When CaAu2O4 (I4_1/a) (in the SrAu2O4 lattice) is calculated with HSE06@PBE, the calculated band gap is 3.19 eV.

We ran LDA on ilmenite magnesium metastannate (at 5 GPa) (remark: doubtful: it includes the strain energy of another functional's geometry) and found that its H − H(R32) is -11.77 meV per atom.

We ran GFN1-xTB (tight binding) on BN (boron nitride) (P-6m2) (initially WC-type) and found that its cell volume per atom is 6.1 Å³/atom. When BN (F-43m) is measured, the volume is 5.91 Å³/atom (diffraction).

We ran PET-MAD-S 1.6 (machine-learned potential) on HfSn3O8 (I-42m) and found that its cell volume per atom is 11.4 Å³/atom.